First-principles data

HP3-SiS2 was studied in PBE0-1/3, where its calculated energy gap equals 5.5 eV.
Within vdW-DF3-opt1, CdSe in Fm-3m (at 1 GPa) is found to have a calculated energy gap of 0.0 eV. Measurements on CdSe (hexagonal, P63mc) at ambient pressure find a band gap of 1.8 eV.
Bi2Mg2RbK in #99 was studied in GW (G0W0@r2SCAN), where its calculated energy gap equals 1.2 eV.
TaNa3Se4 in #121 was studied in MS-PBEl, where its calculated energy gap equals 2.5 eV.
LiBC4As4 in #215 was studied in DFT-LDA, where its calculated energy gap equals 2.5 eV.
CuPdCa2N2 in #47 was studied in DFT-LDA, where its calculated energy gap equals 0.0 eV.
Within r2SCAN meta-GGA, LuLiC2O6 in #148 is found to have a calculated energy gap of 5.2 eV.
Sr2KSbO in #123 was studied in ωB97X, where its calculated energy gap equals 5.2 eV.
MgCdS2 in R3m (-0.5% uniaxial strain along [0001]) was studied in B1WC, where its calculated energy gap equals 2.9 eV.
NiIr4 in #166 (-2% biaxial strain parallel to (0001)) was studied in HSE06 hybrid DFT, where its calculated energy gap equals 0.0 eV.
Within DD-RSH-CAM, PdCsO6I in #149 is found to have a calculated energy gap of 5.2 eV.
Within HSE06 hybrid DFT, TaTi4VC3 in P3m1 is found to have a calculated energy gap of 0.0 eV.
Y6In2GaP3 in C2/m (-0.5% biaxial strain in the (010) plane) was studied in DFT-LDA, where its calculated energy gap equals 0.0 eV.
VAg3Te4 in #215 (-2% biaxial strain parallel to (110)) was studied in HISS (remark: doubtful: the k-points may have missed a band edge, or a crossing of bands), where its calculated energy gap equals 1.4 eV.
MgAs2 in I4122 (+1.8% shear strain between [110] and [001]) was studied in DSH, where its calculated energy gap equals 1.5 eV.
CsRb4AgO2Te in P4/mmm was studied in r2SCAN meta-GGA, where its calculated energy gap equals 1.6 eV.
Within optB88-vdW, Ga2ZnAuLa in #119 is found to have a calculated energy gap of 0.0 eV.
Within r2SCAN+D3(BJ)-ATM, TiZrHfBa3O9 in #156 is found to have a calculated energy gap of 3.1 eV.
Ca2AsPS6 in #146 (-1% biaxial strain parallel to (0001)) was studied in rev-vdW-DF2, where its calculated energy gap equals 2.4 eV.
Within HSE06 hybrid DFT, B20 RuSi (+0.75% biaxial strain parallel to (001)) is found to have a calculated energy gap of 0.7 eV. In experiments on unstrained RuSi (P213), the band gap is 0.26 eV (electrical transport).
WCaO4 in #88 (external pressure of 12 GPa) was studied in MS2, where its calculated energy gap equals 4.4 eV.
Within HSE06 hybrid DFT, RhW in #51 (+2.4% biaxial strain in (010), no Poisson relaxation) is found to have a calculated energy gap of 0.0 eV. When unstrained RhW (phase not stated) is measured, the band gap is 0 eV (a metal, no gap).
ZrSiO4 in I41/amd was studied in vdW-DF2, where its calculated energy gap equals 4.6 eV. Experiment gives it a band gap of 7.1 eV (estimate from synchrotron-excited luminescence spectra).
Within DFT-LDA, CaYNO in P4/mmm is found to have a calculated energy gap of 0.6 eV.